Compound & Space group & System & Functional & Calculated band gap [eV] & experiment \\
\hline
(100) Bi1 In1 Se3 surface & #62 & 9.8 Å thick & GAM & 0.88 & Bi1 In1 Se3 (alloy, R-3m): band gap 0.85 eV (film, optical) \\
(10-10) Au1 Sc1 Sn1 surface & #186 & 11.8 Å thick & r²SCAN & 0.00 & - \\
I2 Si1 Y2 & #166 & - & HSE06+D3(BJ) & 0.47 & - \\
Nb1 Te4 & #124 & - & HISS+SOC & 0.00 & band gap 0 eV (metallic, no gap) \\
(100) ordered PbS0.75Se0.25 surface & #59 & 10.5 Å thick & HSE12 & 0.57 & - \\
(100) Ag1 Cu1 La2 surface & #31 & 9.4 Å thick & GGA-PBEsol & 0.00 & - \\
(010) Au7 Ga2 Zn2 surface & #44 & 18.5 Å thick & BEEF-vdW & 0.00 & - \\
(010) Li1 Rb2 S4 V1 surface & #70 & 6.5 Å thick & HISS & 3.22 & - \\
Hf3Al2 & P42/mnm & - & r²SCAN & 0.00 & - \\
Bi1 Cu3 Te4 & #42 & - & AM05 & 0.00 & - \\
K2BaCd2Te4 & C2/m & - & PBEsol+D3(BJ) & 1.21 & - \\
ordered Al0.5In0.375Ga0.125N & #8 & - & HSE & 2.06 & - \\